{"compound": "tin carbide (SnC)", "space_group": "R3m", "method": "DFT-PBEsol", "me* [mₑ]": 0.09}
{"compound": "Sn3VS6Se2", "space_group": "C2", "method": "SevenNet-l3i5 (machine-learned potential)", "E_f [eV per atom]": -0.44}
{"compound": "MnTaMoIr intermetallic", "space_group": "F-43m", "method": "PBEsol+DMFT", "largest persistent d-electron local moment in the paramagnet [μ_B]": 2.929, "maximum equal-time d-shell moment [μ_B]": 3.272}
{"compound": "Pd4In3 intermetallic", "space_group": "R-3", "method": "PET-OMAD-S (machine-learned potential)", "compression modulus [GPa]": 127}
{"compound": "ScRhCoSi2", "space_group": "C2", "method": "SevenNet-0 (machine-learned potential)", "compression modulus [GPa]": 159}
{"compound": "Ba4Co2AuZn intermetallic", "space_group": "P-6m2", "method": "DFT-r2SCAN", "E_f [eV per atom]": 0.01}
{"compound": "Pd6CuAuIn2", "space_group": "P-1", "system": "+1.6% biaxial strain in the (001) plane, other dimensions held", "method": "DFT-HSE06", "calculated energy band gap [eV]": 0.00}
{"compound": "NdGdBiSb3 (neodymium gadolinium bismuth antimonide)", "space_group": "C2/m", "method": "PBE+U", "volume [Å³/atom]": 29.7}
{"compound": "Hg4Ag5 intermetallic", "space_group": "I4/mmm", "method": "DFT-PBEsol", "volume [Å³/atom]": 18.7}
{"compound": "Ti2PSb", "space_group": "P63/mmc", "system": "+2% uniaxial strain along [11-20]", "method": "MVS", "calculated energy band gap [eV]": 0.00}
{"compound": "Cu2RhAl3 intermetallic", "space_group": "P4/mmm", "method": "PET-OMAD-S (machine-learned potential)", "remark": "without LO-TO splitting", "highest Γ-point phonon frequency [1/cm]": 354}
{"compound": "Ti4W5 intermetallic", "space_group": "P-3m1", "method": "EAM (force field)", "volume [Å³/atom]": 16.6}
{"compound": "SrCuZnAs2 (strontium copper zinc arsenide)", "space_group": "F222", "system": "chemically ordered, I-4m2", "method": "vdW-DF2", "density of states N(E) averaged over approximately EF ± 0.4 eV [states/eV per atom]": 0.371}
{"compound": "gold monoselenide (AuSe)", "space_group": "C2/c", "method": "AM05", "volume [Å³/atom]": 22.1, "measured": "AuSe (C2/m): volume 23.02 Å³/atom (diffraction)"}
{"compound": "TaW2Cu intermetallic", "space_group": "Fm-3m", "method": "OFR2", "volume [Å³/atom]": 15.3}
{"compound": "SrBa2YTe4 (strontium barium yttrium telluride)", "space_group": "P2/m", "system": "lattice parameters set to SrCa2YTe4 values", "method": "DFT-PBEsol", "calculated energy band gap [eV]": 0.00}
{"compound": "InBi2 intermetallic", "space_group": "P6/mmm", "system": "+1.6% axial strain in the [1-100] direction", "method": "DFT-r2SCAN", "density of states N(E) averaged over approximately EF ± 0.2 eV [states/eV per atom]": 0.486, "⟨vF⟩ [10⁵ m/s]": 10.63}
{"compound": "Fe4CoPt3B4 (iron cobalt platinum boride)", "space_group": "Amm2", "method": "DFT-r2SCAN", "magnetic moment [μB/atom]": 1.00}
{"compound": "Ta6Al7", "space_group": "R-3m", "system": "-2% uniaxial strain along [11-20]", "method": "DFT-PBEsol", "volume [Å³/atom]": 15.7}
{"compound": "Mg4RhHg2Ag intermetallic", "space_group": "R-3m", "method": "SevenNet-0 (machine-learned potential)", "E_f [eV per atom]": -0.28}
{"compound": "La2PtSb2 (lanthanum platinum antimonide)", "space_group": "P6_3/mmc", "method": "SevenNet-l3i5 (machine-learned potential)", "modulus of rigidity (Hill average) [GPa]": 21.71, "VRH Young's modulus [GPa]": 58.67, "elastic stiffness coefficient c11 [GPa]": 115.1, "elastic stiffness coefficient c12 [GPa]": 81.09, "elastic stiffness coefficient c13 [GPa]": 47.33, "elastic stiffness coefficient c33 [GPa]": 64.27}
{"compound": "Cd2SiTe4", "space_group": "I-42m", "method": "DD-r2SCANH", "calculated energy band gap [eV]": 2.42}
{"compound": "HRhS2", "space_group": "Pmn2_1", "system": "+1.6% isotropic strain within the (010) plane", "method": "HSE06+D3", "volume [Å³/atom]": 16.0}
{"compound": "LiICl2", "space_group": "P6_3/mmc", "system": "under 1 GPa pressure", "method": "DFT-r2SCAN", "hole effective mass mh* harmonically averaged over directions [mₑ]": 0.840, "median of the energy distribution of optical transitions [eV]": 6.470}
{"compound": "CoCu2Al2 intermetallic", "space_group": "I4/mmm", "method": "DFT (LDA)", "calculated energy band gap [eV]": 0.00}
{"compound": "C4H15B11Br6Pb", "space_group": "P-1", "method": "PBEsol+D3", "remark": "doubtful", "hole effective mass mh* harmonically averaged over directions [mₑ]": 3.089}
{"compound": "Ag3SO4F", "space_group": "P-43m", "system": "-2.4% isotropic strain within the (001) plane", "method": "DFT (LDA)", "hole effective mass mh* harmonically averaged over directions [mₑ]": 1.281, "E_strain [meV atom⁻¹]": 2.311, "average in-plane stress (tensile positive) [GPa]": -1.309}
{"compound": "Cs4BeAs2 (cesium beryllium arsenide)", "space_group": "R-3m", "method": "DFT-r2SCAN", "hole effective mass mh* harmonically averaged over directions [mₑ]": 1.294}
{"compound": "MnIr2Al", "space_group": "P4/mmm", "method": "DFT-PBEsol", "density of states N(E) averaged over approximately EF ± 0.2 eV [states/eV per atom]": 0.447, "⟨vF⟩ [10⁵ m/s]": 2.885, "spin polarisation in the vicinity of the Fermi level [%]": 93.91, "highest spin magnetic moment among all atomic sites [μ_B]": 3.345}
{"compound": "MnAuIn", "space_group": "I4mm", "method": "rMS-RPBEl", "density of states N(E) averaged over approximately EF ± 0.2 eV [states/eV per atom]": 0.438, "⟨vF⟩ [10⁵ m/s]": 6.311, "spin polarisation in the vicinity of the Fermi level [%]": -38.60, "highest spin magnetic moment among all atomic sites [μ_B]": 3.852}
{"compound": "Mo5Ag3 intermetallic", "space_group": "Cmm2", "method": "PET-OMat-S (machine-learned potential)", "remark": "without LO-TO splitting", "highest Γ-point phonon frequency [1/cm]": 241}
{"compound": "Ni3Mg", "space_group": "I4/mmm", "method": "TM", "remark": "doubtful: it includes the strain energy of another functional's geometry", "E_f [eV per atom]": 0.01}